Simulation summary

With DFT (LDA), we obtain for breithauptite (NiSb) (compare: elements) a volume in the local-density approximation of 16.38 Å³/atom and a formation energy in the local density approximation of -0.325 eV atom⁻¹. When NiSb (P63/mmc) is measured, the volume is 17.28 Å³/atom (diffraction) and the formation enthalpy is -20 kcal/mol (298 K).
Calculations on rhombohedral Al7Cu4Ru in R-3m, rhombohedral (compare: mixture) with DFT (LDA) yield a volume in the local-density approximation of 13.88 Å³/atom and a formation energy in the local density approximation of -0.312 eV atom⁻¹.
With DFT (LDA), we obtain for ScZrPt2 in Fm-3m (compare: mixture) a volume in the local-density approximation of 17.37 Å³/atom and a formation energy in the local density approximation of -1.079 eV atom⁻¹.
Calculations on cubic ZrCaF6 (compare: mixture) with DFT (LDA) yield a volume in the local-density approximation of 18.49 Å³/atom and a formation energy in the local density approximation of -4.028 eV atom⁻¹.
Calculations on NdNiAs in P63/mmc (compare: mixture) with DFT (LDA) (remark: 4f levels left out) yield a volume in the local-density approximation of 18.51 Å³/atom and a formation energy in the local density approximation of -1.084 eV atom⁻¹.